Within DFT (PBEsol), SSnO4 in Cmmm is found to have a density of states within about 0.2 eV of the Fermi level of 0.136 states/eV per atom. Pt2Al in P63/mmc was studied in r2SCAN meta-GGA, where its energy of formation equals -0.84 eV/atom. Experiment gives Pt2Al (Pmma) a formation enthalpy of -264 kJ/mol (quoted from the de Boer 1988 and Pretorius 1991 compilations). Within DFT (PBEsol), Li4AsH in I41/a, #88 (uniaxial strain ε = -1.5% along [001]) is found to have a volume of 14.7 Å³/atom. Ru2Cu5Al5 in R3, #146 ((0001) in-plane biaxial strain of +2%, no out-of-plane cell relaxation) was studied in DFT (PBE), where its density of states within about 0.4 eV of the Fermi level equals 0.452 states/eV per atom, its energy relative to the unstrained cell equals 9.186 meV/atom and its mean in-plane stress, positive in tension equals 5.238 GPa. GdPt3Si in P4/nmm, #129 was studied in PBE+U, where its lattice constant a equals 4.010 Å and its lattice constant c equals 11.74 Å. Within PET-OMat-S (machine-learned potential), AlSb in Cmcm, #63 (+3% strain along [010], no Poisson relaxation) is found to have a lowest optical phonon at the zone centre (negative if imaginary) of 55.55 cm⁻¹. Within PBE+D3(BJ), BiSbCl3I3 in P3, #143 is found to have a bulk modulus of 10 GPa. NaZnBO3 in C2/c, #15 was studied in r2SCAN meta-GGA, where its volume equals 10.0 Å³/atom.